DFT (LDA) gives NaLiSrSiO4 (space group I-4) an average high-frequency dielectric constant of 3.012, a polarization-averaged long-wavelength refractive index of 1.736 and a n_e − n_o of 0.028.
DFT-PBEsol gives B5P4Sb (space group Imm2) a formation energy per atom of -0.22 eV/atom.
DFT-PBEsol predicts that Mg4RhPd2Au (space group R-3m) (+2% uniaxial strain along [0001]) has a wavenumber of the lowest-lying optical phonon at the Brillouin zone centre (negative if imaginary) of 78.37 cm-1.
DFT (LDA) predicts that BaPdCuAl (space group R3m) has a formation energy per atom of -0.39 eV/atom.
DFT-HSE06 gives NaAuF2 (space group P63/mmc) (remark: doubtful: it includes the strain energy of another functional's geometry) a formation energy per atom of -1.52 eV/atom.
BEEF-vdW predicts that D019 Ni3Sn has a density of states within about 0.2 eV of the Fermi energy of 0.624 states/eV per atom.
PET-OMat-S (machine-learned potential) predicts that InAl5P6 (space group R3) has a G_Hill of 43.43 GPa, a modulus of elasticity (Hill average) of 109.7 GPa, an elastic modulus C11 of 139.6 GPa, an elastic modulus C12 of 53.60 GPa, an elastic modulus C13 of 36.58 GPa and an elastic modulus C33 of 161.8 GPa.
DFT-HSE06 predicts that CaMg5P4 (space group P-3m1) has a Debye temperature Θ_D from the average sound velocity of 473.8 K.
DFT-r2SCAN predicts that MgVO3 (space group Cmcm) (+1.6% isotropic strain within the (100) plane) has a maximum site-projected spin moment of 0.796 μ_B, an E_strained − E_unstrained of 6.010 meV/atom and a mean in-plane normal stress in the tension-positive convention of 4.256 GPa.
As measured, unstrained KGdTe2 (R-3m) has a volume of 35.66 Å³/atom (diffraction). DFT-r2SCAN gives KGdTe2 (space group R-3m) (under uniaxial strain of -0.8% in the [0001] direction) a V/N of 36.2 Å³ per atom.
DFT (LDA) gives K2HSBr (space group P21/m) a conduction-band effective mass of 0.37 m_0.
DFT-PBEsol predicts that CaPtMnSi2 (space group I-4m2) has a formation energy per atom of -0.72 eV/atom.
DFT-r2SCAN gives VRh3 (space group Pm-3m) (under uniaxial strain of -0.75% in the [111] direction) (remark: without LO-TO splitting) a highest Γ-point phonon frequency of 238 cm-1.
DFT-PBEsol gives B19 TiAu a total magnetic moment per atom of 0.25 μ_B/atom.
In experiments on unstrained Ti2Sn (P63/mmc), the volume is 17.81 Å³/atom (diffraction). DFT (LDA) gives Ti2Sn (space group P63/mmc) (-3% isotropic strain within the (0001) plane) a V/N of 16.3 Å³ per atom.
DFT (LDA) predicts that Nb5In (space group P4/mmm) has a density of states within about 0.2 eV of the Fermi energy of 0.801 states/eV per atom.
Experimentally, unstrained TeO3 (VF3-type rhombohedral (phase I, beta-TeO3), R-3c) has a band gap of 3.25 eV (powder). DFT-HSE06 predicts that tellurium trioxide (space group R-3c) (-2% isotropic strain within the (0001) plane) has a calculated bandgap energy of 3.10 eV.
MS2 predicts that TaNb2V3Mn6 (space group Cmmm) (remark: doubtful: it includes the strain energy of another functional's geometry) has a formation energy referenced to the P4/mmm phases of NbVMn2 and TaVMn2 of 0.649 meV/atom.
rVV10 predicts that La3Tl3Se2STe3 (space group Cm) (remark: doubtful) has a conduction-band effective mass of 1.06 m_0.
DFT-r2SCAN gives InPb (space group P4/mmm) (in the unit cell of InSn) an average nearest-neighbor distance of 3.200 angstrom and a ⟨d⟩ from the Pb site to its 12 NNs of 3.379 angstrom.
DFT-r2SCAN predicts that ZrPdGe (space group P-62m) has a density of states within about 0.2 eV of the Fermi energy of 0.348 states/eV per atom.
DFT-HSE06 gives Cs2Mg2Si2O7 (space group P-31m) a calculated direct gap E_g,dir of 6.215 eV.
vdW-DF-C09 gives Y4AsTe3 (space group Cmmm) (remark: doubtful: it includes the strain energy of another functional's geometry) a formation energy per atom of -1.53 eV/atom.
DD-PBE0 predicts that Rb2CuBi (space group Cmcm) has a calculated bandgap energy of 1.30 eV.